compound, space group, case, theory, remark, result, lab value
Fe2PtPdNi2, P4/mmm, "(110) surface plane, 7.4 Å film", r2SCAN+rVV10, -, surface formation energy 2.39 J/m^2, -
Co3Si, P63/mmc, "Cd_Co center, 1 in 18", HISS, -, electronic density of states near the Fermi level (within about 0.4 eV) 0.333 states/eV per atom, -
RbHg, P-1, -, r²SCAN, -, electronic density of states near the Fermi level (within about 0.4 eV) 0.555 states/eV per atom, -
pyrite-type PdSe2, -, "Ca_Pd center, 1 in 16", r²SCAN, -, ΔE_sub -2.72 eV, -
CdVO3, Pnma, "(100) surface, 21.4 Å film", HSE06, -, largest atomic spin magnetic moment 0.784 μ_B, -
CdHg2Zn2Se5, R3m, "(11-20) surface plane, 8.4 Å film", HISS, -, calculated minimum direct energy gap 2.210 eV, -
Y5SnS4, I4/m, "(001) surface plane, 11.2 Å film", r2SCAN+D3(BJ)-ATM, -, surface formation energy 0.69 J/m^2, -
Ba2ThCu2S5, C2/m, "neutral S_Cu center, 30-atom cell", PBEsol, "doubtful: the moment doesn't fit the electron count, so bands are partly filled on this k-mesh", calculated widest gap in the density of states around E_F 0.714 eV; calculated occupied-unoccupied gap 0.000 eV, "undoped Ba2ThCu2S5 (C2/m): band gap 1.86 eV (single crystal, single-crystal optical measurement)"
Mg3Hf2ZrN6, C2/m, -, r²SCAN, -, cell volume per atom 11.2 Å3/atom, -
Ba2Ag3Se2S2, I4/mmm, -, PBEsol, without LO-TO splitting, maximum zone-center phonon frequency (no LO-TO splitting) 379 cm-1, -
LaZr8, I4/mmm, "(001) surface plane, 4.5 Å film", HSE06, -, electron work function 3.57 eV, -
AlB7Sb8, Imm2, -, LAK, -, calculated band gap 0.72 eV, -
Sc3GaAl2N6, Cm, -, r²SCAN, -, cell volume per atom 12.6 Å3/atom, -
Y2Te3, Fddd, "Sc_Y center (site 1 of 2), 1 in 16", HSE12s, -, calculated widest gap in the density of states around E_F 1.238 eV; calculated occupied-unoccupied gap 1.238 eV, -
YbCr2Si2, I4/mmm, -, r²SCAN, -, cell volume per atom 15.6 Å3/atom, -
Sc6IrAs2, P-62m, "(10-10) surface plane, 6.3 Å film", HSE12s, -, electron work function 3.10 eV, -
Ni, Fm-3m, "Cr_Ni center, 1 in 27", PBEsol+DMFT, -, highest long-lived on-site d-electron moment in the paramagnetic (PM) phase 1.895 μ_B; maximum instantaneous local moment of a d shell 2.765 μ_B, -
InAl3P4, P-4m2, "Sn_Al center (site 1 of 2), 1 in 12", r²SCAN, doubtful, ΔE_sub 2.29 eV, -
Ga7As5Sb2, Cm, "Te_Sb center (site 1 of 2), 1 in 6", SG4, -, calculated occupied-unoccupied gap 0.000 eV, -
Ta4GaB, P4/mcc, "(110) surface, 8.5 Å film", HSE06, doubtful, electronic density of states near the Fermi level (within about 0.2 eV) 0.618 states/eV per atom, -
TiNiAl6, C2/m, -, LDA, doubtful: it includes the strain energy of another functional's geometry, formation energy per atom -0.28 eV/atom, -
Y4ScSb5, I4/m, -, HSE06, -, calculated band gap 0.00 eV, -
Sr3Ir4Sn4, I-42m, "neutral H_i center, 33-atom cell", r²SCAN, -, maximum host-atom displacement Δr_max 0.234 Å, -
LaRuGe3, I4mm, "(100) surface, 6.6 Å film", r2SCAN+SOC, -, calculated band gap 0.00 eV, -